Calculations on vacancy-ordered double perovskite cesium hexachlorostannate (+2% biaxial strain in the (001) plane, other dimensions held) with DFT (PBE) yield a minimum optical phonon frequency ω_min at the Γ point (imaginary modes negative) of 29.84 cm-1, a mean high-frequency relative permittivity of 2.621 and a zero-frequency electronic refractive index (directional average) of 1.619. Measurements on unstrained Cs2SnCl6 (Fm-3m) find a refractive index of 1.672 (powder, at 589 nm, grain immersion in white light).